Simulation summary

According to PBE, Al1 Co2 Rh1 (space group R3̄m) has a net spin moment of 0.57 μB per atom.
At the Tersoff (force field) level, ordered Si₀.₅Ge₀.₅ (space group Imm2) (-0.75% isotropic strain within the (100) plane) shows an energy relative to the unstrained structure of 1.474 meV atom⁻¹ and an average in-plane stress (tensile positive) of -1.480 GPa.
At the PBE level, orthorhombic ferrous disulfide (uniaxial strain ∥ [001]: +0.8%) shows a V/N of 13.7 Å³/atom. In the lab, unstrained FeS2 (Pnnm) shows a volume of 13.61 Å³/atom (diffraction).
According to LDA, Sn4Se5Te3 (space group Pm) (on the lattice of W4Se5Te3) has a DOS near EF (about ±0.4 eV) of 0.404 states/eV per atom.
At the PW91 level, Mo2 Se8 Ta1 W1 (space group Pmm2) (remark: doubtful) shows a DOS near EF (about ±0.4 eV) of 0.274 states/eV per atom.
At the PBEsol+U level, Ba2FeNbO6 (space group P4/mmm) (remark: not the ground state) shows a DOS near EF (about ±0.2 eV) of 0.038 states/eV per atom, an electron spin polarization in an energy window around EF of 52.59 % and a maximum site-projected spin moment of 4.372 μ_B.
At the SCAN level, NbN (space group Fm-3m) shows a calculated bandgap of 0.00 eV. As measured, it has a band gap of 0 eV (a metal, no gap).
According to r2SCAN, ordered W₀.₅Mo₀.₅N (space group Imm2) (-0.8% isotropic strain within the (010) plane) has a lattice parameter along the a axis of 2.828 Å, a lattice constant b of 11.50 Å, a lattice parameter c of 4.911 Å, a D_calc of 12.80 g/cm³, a ⟨dNN⟩ of 2.165 Å and a shortest Mo nearest-neighbour distance of 2.168 Å.
According to LDA, Ca2RuO4 (space group Cmce) has a net spin moment of 0.15 μB per atom.
At the PBE level, rubidium aluminate (space group Pna2₁) (-2% isotropic strain within the (001) plane) (remark: doubtful) shows a reciprocal of the direction-averaged inverse hole effective mass of 1.661 m₀.
At the PBEsol level, Ga3As2Sb (space group P3m1) (on the lattice of In3As2Sb) shows an elastic stiffness constant C33 of 57.45 GPa, an elastic stiffness constant C44 of 24.47 GPa, a Poisson's ratio (Voigt–Reuss–Hill average) of 0.034, a longitudinal wave velocity of the polycrystalline aggregate of 3.456 km s⁻¹, a transverse acoustic velocity vT in polycrystalline form of 2.400 km s⁻¹ and a Debye temperature from elastic wave velocities of 249.0 K.
At the PBE level, C5 Ge4 Si5 (space group Cm) shows a V/N of 13.9 Å³/atom.
At the PET-MAD-S 1.6 (machine-learned potential) level, ordered In₀.₇₅Ga₀.₂₅Se (space group I422) (-1.2% isotropic strain within the (110) plane) shows a V/N of 26.8 Å³/atom.
According to PBE, LuBiAl2O6 (space group R32) has an enthalpy of formation of -2.67 eV/atom.
According to rev-vdW-DF2, Ge1 O4 Pb3 (space group Cm) has a V/N of 18.0 Å³/atom.
At the PBE level, willemite-II trisilicon tetranitride (+2.4% uniaxial deformation along [111], cell otherwise fixed) shows a ⟨dNN⟩ of 1.763 Å, a shortest Si nearest-neighbour distance of 1.761 Å and a longest Si bond length in the first coordination shell of 1.778 Å.
At the PBE+U level, Cr2 Mo4 O17 Tl1 (space group P3̄m1) shows a net spin moment of 0.12 μB per atom.
At the PBEsol level, tetragonal ZrOS (space group P4/nmm) shows a lattice parameter along the a axis of 3.569 Å, a lattice parameter c of 6.329 Å, a D_calc of 5.737 g/cm³, a ⟨dNN⟩ of 2.357 Å, a shortest S nearest-neighbour distance of 2.719 Å and a longest S bond length in the first coordination shell of 2.988 Å. Measurements on ZrOS (cubic, P213) find a density of 4.87 g/cm³.
According to PBE0, ordered Sc₀.₅Al₀.₅N (space group P3m1) has a calculated minimum direct band gap of 5.219 eV.
At the PBE level, tricopper silicide (space group Fm3̄m) shows a DOS near EF (about ±0.2 eV) of 0.233 states/eV per atom and an average Fermi velocity of 10.60 10⁵ m/s.
According to r2SCAN, Ge1 Ir1 La1 (space group I4₁md) has a DOS near EF (about ±0.2 eV) of 0.441 states/eV per atom, a Hill-averaged shear modulus GH of 27.69 GPa, a modulus of elasticity (Hill average) of 76.88 GPa, an elastic stiffness constant C11 of 161.4 GPa, an elastic stiffness constant C12 of 65.57 GPa and an elastic stiffness constant C13 of 101.6 GPa.
At the LDA level, hafnium germanate (space group Cmmm) (+1.5% isotropic strain within the (001) plane) shows a lattice parameter along the a axis of 6.551 Å, a lattice constant b of 6.675 Å, a lattice parameter c of 2.995 Å, a D_calc of 7.991 g/cm³, a ⟨dNN⟩ of 1.937 Å and a shortest O nearest-neighbour distance of 1.904 Å.
At the RPBE level, Co2 Fe1 Ni1 (space group P4/mmm) (+2% uniaxial deformation along [100], cell otherwise fixed) shows a net spin moment of 1.60 μB per atom.
At the SevenNet-l3i5 (machine-learned potential) level, Al2 In1 N4 Y1 (space group P2/m) shows a Hill-averaged shear modulus GH of 87.37 GPa, a modulus of elasticity (Hill average) of 227.7 GPa, a Poisson's ratio (Voigt–Reuss–Hill average) of 0.303, a longitudinal wave velocity of the polycrystalline aggregate of 7.264 km s⁻¹, a transverse acoustic velocity vT in polycrystalline form of 3.860 km s⁻¹ and a Debye temperature from elastic wave velocities of 575.6 K.